Simulation summary

Zr₂C in P4₂/mnm was studied in PBEsol, where its volume equals 16.7 Å³/atom. Within HSE06, PdTl₂As₄Se₆S₂ in C2/m is found to have a calculated band gap of 1.62 eV. Within r²SCAN with the coupling to phonons, Tc₅W₂Ge₂ in I4mm is found to have a Sommerfeld coefficient γ in r2SCAN of 17.03 mJ/(mol K²). Within r²SCAN+rVV10, SnTe in P6₃/mmc is found to have a net moment of 0.00 μB/atom. PdBa₄As₂ in I-42d (temperature: 600, bands: hse06, carriers: electrons, doping: 19) was studied in phonons at Γ and the response to a field (r²SCAN+rVV10), where its static permittivity, as AMSET was given it equals 26.7 and its polar phonon's effective energy equals 16 meV. Al₂Li₁₅N₂ in P3m1 was studied in r²SCAN, for the best-conducting or the mean polarisation, where its energy of the lowest plasmon for the best-conducting or the mean polarisation equals 5.32 eV. Within r²SCAN, at 300 K with vibrations, Y2WO6 in P212121 is found to have a volume at 300 K with vibrations by r2SCAN of 13.12 Å³ per atom. As measured, Y2WO6 (P212121) has a volume of 12.98 Å³/atom (diffraction). β-Ga₂O₃ was studied in PBEsol, where its mean linear thermal expansion at 300 K in the full quasi-harmonic approximation by PBEsol equals 5.6 10⁻⁶/K and its share of the positive part of the expansion at 300 K that modes with a negative Grüneisen parameter cancel, by PBEsol equals 5 %. In the lab, it shows a linear thermal expansion coefficient of 3.65 10⁻⁶/K (295 K, powder X-ray diffraction). HfOBr₂ in Immm was studied in HSE06, where its calculated band gap equals 3.39 eV. OsO₃ in Pm-3m was studied in r2SCAN, where its shear modulus equals 130 GPa and its Young's modulus equals 333 GPa. Within r2SCAN, Ir₃VTaMgSb₃ in Cm is found to have a net moment of 0.00 μB/atom. Ti₂GdRbO₆ in Cmc2₁ was studied in r2SCAN (remark: without LO-TO splitting), where its top optical phonon equals 812 cm-1.